When Rb$_{2}$ZnSiTe$_{4}$ in I-42m, No. 121 is calculated with hybrid DFT (HSE06) (remark: without LO-TO splitting), the highest-frequency Γ mode without LO–TO splitting is 366 cm^-1. We ran hybrid DFT (HSE06) on VRhSb in F-43m (at 2.5 GPa) (remark: doubtful: the cells may be in different spin or electronic states, so their differences needn't come from the stated change; without LO-TO splitting) and found that its highest-frequency Γ mode without LO–TO splitting is 200 cm^-1. When the strontium platinum tungsten oxide SrPtWO$_{6}$ in P312, No. 149 is calculated with hybrid DFT (HSE06) (remark: without LO-TO splitting), the highest-frequency Γ mode without LO–TO splitting is 792 cm^-1. When intermetallic MnPd$_{2}$Pb in Fm-3m, No. 225 (on the lattice of MnPd2Sn) is calculated with hybrid DFT (HSE06) (remark: without LO-TO splitting), the highest-frequency Γ mode without LO–TO splitting is 181 cm^-1. We ran DFT (r2SCAN) on the barium tin oxide Ba$_{2}$SnO$_{4}$ in Pbam, No. 55 (remark: without LO-TO splitting) and found that its highest-frequency Γ mode without LO–TO splitting is 585 cm^-1. We ran hybrid DFT (HSE06) on SrRh$_{2}$B$_{2}$N in I4/mmm, No. 139 (at 5 GPa) (remark: without LO-TO splitting) and found that its highest-frequency Γ mode without LO–TO splitting is 1220 cm^-1. We ran DFT (r2SCAN) on chalcopyrite CuAlS2 in I-42d (+3% biaxial strain in the (110) plane, other dimensions held) (remark: without LO-TO splitting) and found that its highest-frequency Γ mode without LO–TO splitting is 410 cm^-1. Experiment gives unstrained CuAlS2 (I-42d) a highest zone-centre phonon of 446 cm⁻¹ (single crystal, 300 K, Raman scattering). We ran DFT (r2SCAN) on γ-TaNO (-4.5% uniaxial strain along [001]) (remark: without LO-TO splitting) and found that its highest-frequency Γ mode without LO–TO splitting is 975 cm^-1. Experimentally, unstrained TaNO (P21/c) has a highest zone-centre phonon of 835 cm⁻¹ (powder, Raman at ambient conditions). We ran DFT (r2SCAN) on the indium gallium sulfide In$_{5}$GaS$_{8}$ in I-4, No. 82 (+1% uniaxial strain along [110]) (remark: without LO-TO splitting) and found that its highest-frequency Γ mode without LO–TO splitting is 321 cm^-1. We ran DFT (PBEsol) on triclinic Rb₂SeSO₅ in P1, triclinic (remark: without LO-TO splitting) and found that its highest-frequency Γ mode without LO–TO splitting is 1083 cm^-1. When the lithium yttrium rhodium antimonide LiYRhSb in F-43m, No. 216 is calculated with DFT (PBEsol) (remark: without LO-TO splitting), the highest-frequency Γ mode without LO–TO splitting is 345 cm^-1. When intermetallic FePdPt$_{2}$ in P4/mmm, No. 123 (+1.5% uniaxial strain along [110]) is calculated with DFT (r2SCAN) (remark: without LO-TO splitting), the highest-frequency Γ mode without LO–TO splitting is 215 cm^-1.